DFT results

DFT (r2SCAN) run on thallium vanadium oxide Tl₄V₂O₇ in P-3m1, (10-10)-oriented surface, 5.3 Å thick layer finished: calculated Eg (direct) = 3.074 eV
rSCAN run on HfSbCl in P3m1, sheet, 3 layers finished: density of electronic states g(E) within roughly 0.2 eV on either side of the Fermi level = 0.532 states/eV per atom
revPBE+D3 run on (110)-oriented CsCl-type CsI surface, 13.2 Å thick layer finished: E_vac − E_CBM = 1.4 eV; vs expt.: CsI (Pm-3m): electron affinity 0.1 eV
DFT (r2SCAN) run on thallium gold phosphide TlAuP₂ in R3m, (11-20)-oriented surface, 8.1 Å thick layer (remark: doubtful: it includes the strain energy of another functional's geometry) finished: surface energy γ = 0.4 J m⁻²
DFT-PBE run on double perovskite Sr2AlTaO6 in Fm-3m, neutral Sr vacancy, 40-atom cell, from the pure elements finished: formation energy = 8.1 eV
DFT (r2SCAN) run on tantalum niobium carbide Ta₃NbC₄ in C2/m, (010)-oriented surface, 4.7 Å thick layer finished: mean nearest-neighbour (NN) spacing = 2.171 angstrom, slab thickness between the outermost nuclei = 3.198 angstrom, min. internuclear distance = 2.096 angstrom
DFT-PBE run on (001)-oriented intermetallic MoNi surface in P4/nmm, 10.9 Å thick layer finished: calculated band-gap energy = 0.0 eV
DFT-PBE run on Ta6C5Si in C2/m, (100) surface, 14.6 Å film finished: mean nearest-neighbour (NN) spacing = 2.189 angstrom, slab thickness between the outermost nuclei = 12.76 angstrom, min. internuclear distance = 2.084 angstrom
DFT-PBEsol run on (110)-oriented intermetallic Ti₂RuAl surface in P4/mmm, 8.8 Å thick layer finished: vacuum work function = 4.6 eV
r2SCAN+SOC run on RuCuAl4 in P4/nmm finished: density of electronic states g(E) within roughly 0.4 eV on either side of the Fermi level = 0.400 states/eV per atom
LDA+U run on MgHfTiO5 in Amm2 finished: harmonic mean of the directional hole effective masses = 2.761 m_0
PET-OMAD-S (machine-learned potential) run on AlSb in F-43m finished: longitudinal wave speed cL in a polycrystal = 4.521 km s⁻¹, transverse elastic wave velocity in the polycrystal = 2.632 km s⁻¹, θD from the mean sound velocity = 282.5 K; vs expt.: longitudinal speed of sound 4.91 km/s, transverse speed of sound 2.84 km/s, Debye temperature 292 K (zincblende, 300 K)
PBE+rVV10L run on magnesium titanium nitride MgTiN₂ in Pnma, (001)-oriented surface, 7.1 Å thick layer finished: E_vac − E_CBM = 2.8 eV
DFT-PBEsol run on bcc W finished: cell volume per atom = 16 A^3/atom; vs expt.: volume 15.85 Å³/atom (diffraction)
DFT-PBE run on zinc-blende AlAs in F-43m finished: total (electronic + ionic) dielectric constant = 12; vs expt.: static permittivity 10.16 (zincblende)
DFT-PBE run on MoRu7 in Cmm2, neutral Ru vacancy (site 4 of 4), 32-atom cell, Mo-rich (remark: doubtful: it includes the strain energy of another functional's geometry) finished: formation energy = 2.9 eV
PET-OMat-S (machine-learned potential) run on Si₆CN₇ in P1, two solute atoms near each other finished: defect–defect interaction energy (negative if attractive) = -0.227 eV
DFT (LDA) run on KO₃Cl, film with its surfaces parallel to the (010) planes, with a thickness of about 8 Å finished: IP = 6.9 eV
PET-OMat-S+D3(BJ) (machine-learned potential) run on SnPtSSe₃ in Pm, nanosheet, number of layers: 1 finished: cleavage energy = 0.5 J m⁻²
rev-vdW-DF2 run on Zr2GaBiTe2 in P-4m2, neutral Ga-on-Te antisite, 24-atom cell finished: density of electronic states g(E) within roughly 0.4 eV on either side of the Fermi level = 0.332 states/eV per atom
DFT-PBE run on Nb₄Si₃C in Pm-3m finished: density of electronic states g(E) within roughly 0.4 eV on either side of the Fermi level = 0.591 states/eV per atom
optB88-vdW run on Pt₂STe in R3m, nanosheet, 2 monolayers (remark: doubtful) finished: vacuum work function = 4.7 eV
DFT-PBE run on (010)-oriented MgSiP₂ surface in Pna2₁, 8.1 Å thick layer finished: mean nearest-neighbour (NN) spacing = 2.286 angstrom, slab thickness between the outermost nuclei = 6.912 angstrom, min. internuclear distance = 2.133 angstrom
DFT-PBEsol run on pyrite-type SnO₂ in Pa-3 finished: E_form = -1.7 eV atom⁻¹; vs expt.: SnO2 (cassiterite, P42/mnm): formation enthalpy -580.8 kJ/mol (298.15 K)
MACE-MPA-0 (machine-learned potential) run on (100)-oriented intermetallic WMo₃ surface in C2/m, 4.4 Å thick layer finished: surface energy γ = 2.7 J m⁻²
PET-MAD-S 1.6 (machine-learned potential) run on ScBSe₃ in I-4m2 finished: cell volume per atom = 21 A^3/atom
r2SCAN+rVV10 run on Ge₃Sb₂Se₆ in Cm, cadmium at the antimony position (site 1 of 2), 1-in-6 replacement finished: lattice parameter along the a axis = 6.779 angstrom, unit cell dimension b = 3.915 angstrom, c-axis length = 20.62 angstrom, average bond length at the dopant site (6 nearest neighbors) = 2.832 angstrom, lattice volume change on a per-atom basis = -0.743 %
DFT (LDA) run on manganese zinc telluride MnZnTe₂ in Pnnm finished: density of electronic states g(E) within roughly 0.4 eV on either side of the Fermi level = 0.757 states/eV per atom, spin polarisation near the Fermi level = -43.15 %, largest single-site spin moment (m_max) = 2.717 μ_B
PBE+D3(BJ) run on 2H-TaS₂ in P6₃/mmc finished: lattice parameter along the a axis = 3.301 angstrom, c-axis length = 11.71 angstrom, calculated density = 7.369 g cm⁻³, mean nearest-neighbour (NN) spacing = 2.468 angstrom, mean interlayer distance = 5.854 angstrom; vs expt.: a = 3.316 Å (2H (C27)), density 6.93 g/cm³ (2s, x-ray)
DFT-PBE run on (001)-oriented rock-salt TiC surface, 17.2 Å thick layer finished: surface energy γ = 1.6 J m⁻²; vs expt.: TiC (Fm-3m): mean surface energy 1.19 J/m² (face)
DFT-PBE run on In₂PSb in P3m1, neutral phosphorus monovacancy, 36-atom supercell finished: average outward breathing displacement of the defect's nearest neighbours = -0.319 angstrom, maximum host-atom displacement = 1.313 angstrom
DFT-PBE run on Ba₂SrTiMoO₈ in R3m finished: E_form = -2.8 eV atom⁻¹